Formula	Space group	System	Method	Remark	Result	observed
HgI2	-	2D sheet	hybrid DFT (HSE06)	-	computed minimum vertical band gap 2.891 eV	-
Br6Cs2PbZn	I4/m, tetragonal	-	DFT (PBE)	-	a-axis lattice constant 7.976 Å; c lattice constant 11.42 Å; volumetric mass density 4.652 g/cm^3; average nearest-neighbor distance 2.930 Å	-
GaS	-	2D sheet, +0.8% uniaxial strain along the shortest lattice vector	PW91	-	ΔE vs. the undeformed cell 0.346 meV/atom; in-plane uniaxial stress (+ tensile, − compressive) 0.569 N/m	-
AgAu3In2	C2/m, monoclinic	-	DFT (PBE)	-	mean density of states in a window of roughly ±0.2 eV centred on E_F 0.249 states/eV per atom	-
4H-SZn	P63mc, hexagonal	starting from P63mc structure 2	PW91	doubtful: it includes the strain energy of another functional's geometry	ΔE relative to P63mc (form 1) 1.94 meV/atom	-
CdCoTe2	Cm, monoclinic	-	PET-OMat-S (machine-learned potential)	doubtful	K_0 38 GPa	-
NbWCo6	P-6m2	-2.4% biaxial strain in the (0001) plane	DFT (PBEsol)	-	strain perpendicular to the (0001) plane 1.556 %	-
Al2InO6Sc	R3, rhombohedral	-	DFT (r2SCAN)	-	effective mass of electrons 0.44 m_e	-
2H-SiC	P63mc	+1.5% shear strain between [1-100] and [0001]	DFT (PBE)	-	computed E_gap 2.3 eV	unstrained SiC (2H, P63mc): band gap = 3.3 eV (298 K, indirect, approximate)
ordered GaP0.5Sb0.5	P-4m2, tetragonal	-	MACE-MPA-0 (machine-learned potential)	-	arithmetic mean of the Voigt and Reuss shear moduli 32.19 GPa; Young's modulus E in the Hill approximation 81.98 GPa; C11 103.5 GPa; C12 27.23 GPa; C13 48.16 GPa; C33 89.24 GPa	-
O6RuSr2Ti	I4/m, tetragonal	+1% biaxial (100) strain at constant perpendicular cell length	DFT (PBE)	-	average nearest-neighbor distance 2.135 Å; shortest Sr–neighbor distance in the first coordination shell 2.766 Å; d_max from Sr to its first coordination shell 2.850 Å	-
Ag3BY	Pm-3m, cubic	-	PET-OMat-S (machine-learned potential)	-	arithmetic mean of the Voigt and Reuss shear moduli 31.09 GPa; Young's modulus E in the Hill approximation 84.30 GPa; C11 184.6 GPa; C12 53.88 GPa; C44 17.94 GPa; Voigt-Reuss-Hill Poisson ratio ν_VRH 0.356	-
ordered HgS0.8Se0.2	Cm, monoclinic	-	DFT (PBEsol)	-	average distance from the Hg site to its 4 nearest neighbors 2.572 Å	-
Dy4Fe3C5	C2/m	-	DFT (PBE)	-	formation energy from the elements -0.2 eV/atom	-
CuNi	Amm2, orthorhombic	-	MACE-MPA-0 (machine-learned potential)	-	volume 11 Å^3/atom	-
SnSi3O8	C2/m	-	DFT (PBE)	-	volumetric mass density 5.050 g/cm^3; average nearest-neighbor distance 1.818 Å; a-axis lattice constant 8.666 Å; b 5.712 Å; c lattice constant 4.399 Å; lattice angle β of the conventional cell 91.74 deg	-
S6Sn2Zr	-	2D sheet, biaxially strained in plane by +1%	PET-MAD-S 1.6+D3(BJ) (machine-learned potential)	-	ΔE vs. the undeformed cell 2.179 meV/atom; mean in-plane stress (σ_xx + σ_yy)/2 (negative in compression) 0.879 N/m	-
O5Ta2	Cmmm, orthorhombic	-	DFT (r2SCAN)	-	volume 14 Å^3/atom	O5Ta2 (Pmmm): volume = 12.73 Å³/atom (diffraction)
CHfSnTa	P3m1, trigonal	-	SevenNet-l3i5 (machine-learned potential)	without LO-TO splitting	highest phonon wavenumber at q = 0 (without LO–TO splitting) 698 cm^-1	-
CrGaS2I2	-	sheet	RPBE	doubtful	ionization potential 5.6 eV	-
O3ScY	R3c, rhombohedral	-	DFT (PBEsol)	-	formation energy from the elements -3.6 eV/atom	-
InN5Sc2Y2	R3m, rhombohedral	+1.5% biaxial strain parallel to (0001)	DFT (PBEsol)	-	effective mass of electrons 0.35 m_e	-
BeGa	P-6m2, hexagonal	at 8 GPa	DFT-LDA	-	volume 12 Å^3/atom	-
FeCoPtNi	Pmmm	-	PW91	-	volume 12 Å^3/atom	-
C3Si2Ti	P3m1, trigonal	-	PET-MAD-S 1.6 (machine-learned potential)	-	K_0 190 GPa	-
w-BN	P63mc	-	DFT (PBEsol)	-	lowest q = 0 optical phonon frequency ν_opt (minus sign if imaginary) 468.0 cm^-1	-
TiHfSe4	Imma	-	DFT (r2SCAN)	-	computed E_gap 0.0 eV	-
BiCs	P21/c, monoclinic	applied [001]–[010] shear of +2.25%	DFT (r2SCAN)	-	hole effective mass (harmonic mean over directions) 0.619 m_e	-
Co8NiRu	P3m1, trigonal	-	DFT (PBEsol)	-	net magnetization 1.3 μ_B/atom	-
CuF7MnSr	C2, monoclinic	-	PBE+U	-	volume 13 Å^3/atom	-
Au2InSb3	Imm2, orthorhombic	-	DFT (r2SCAN)	-	volume 28 Å^3/atom	-
AgCaZn	C2/m, monoclinic	+0.75% biaxial strain parallel to (001)	DFT (PBEsol)	-	a-axis lattice constant 10.63 Å; b 4.586 Å; c lattice constant 7.207 Å; volumetric mass density 5.540 g/cm^3; average nearest-neighbor distance 2.783 Å; shortest Ca–neighbor distance in the first coordination shell 3.122 Å	-